Crystal, Space group, System, Functional, Remark, Result, lab value
Fe2CoNi, No. 225, external pressure of 6 GPa, LDA, -, net magnetic moment μ 1.85 μ_B/atom, -
InB3N4, No. 215, -, PBEsol, -, G_VRH 150.9 GPa; VRH Young's modulus 383.2 GPa; C11 457.3 GPa; C12 187.7 GPa; C44 162.7 GPa, -
CaTiO3, P4mm, -, PBE, -, ρ 3.529 g/cm^3; average nearest-neighbor distance 1.959 angstrom; cell parameter a 3.762 angstrom; mean Ca-site bond distance (CN = 12) 2.808 angstrom, CaTiO3 (Pnma): density = 3.98 g/cm³ (298 K)
nickel monosilicide, No. 59, -, PET-MAD-S 1.6 (machine-learned potential), without LO-TO splitting, highest Γ-point phonon frequency 425 cm-1, "NiSi (Pnma): highest zone-centre phonon = 398 cm⁻¹ (film, Raman scattering at room temperature)"
scheelite thorium germanate, -, +1.5% isotropic strain within the (001) plane, r2SCAN, -, me* 0.65 mₑ, -
Pt2Ni6GeSi7, No. 6, -2% isotropic strain within the (001) plane, r2SCAN, -, density of states within about 0.4 eV of the Fermi energy 0.301 states/eV per atom; strain energy 10.16 meV atom⁻¹; mean biaxial stress (tension positive) -6.314 GPa, -
rock-salt lithium chloride, -, [001] axis strained uniaxially by +0.8%, HSE06@PBE, -, calculated VBM–CBM gap 7.83 eV, unstrained LiCl (Fm-3m): band gap = 9.4 eV
Ba3Ti2SnO9, No. 65, [100] axis strained uniaxially by -2.4%, PBE, doubtful, me* 1.45 mₑ, -
BaSrHf2O6, No. 44, +1.12% [100]/[010] shear strain, PBEsol, -, strain energy 0.507 meV atom⁻¹; shear component of the stress tensor 0.980 GPa, -
Sr2VReO6, No. 225, -, PBEsol, -, net magnetic moment μ 0.02 μ_B/atom, -
zinc-blende cuprous bromide, -, [111] axis strained uniaxially by +1%, PBEsol, doubtful, uniaxial normal stress (compression negative) 0.478 GPa, -
HfNbCN, No. 156, -, PBEsol, doubtful: it includes the strain energy of another functional's geometry, ΔEf -1.31 eV/atom, -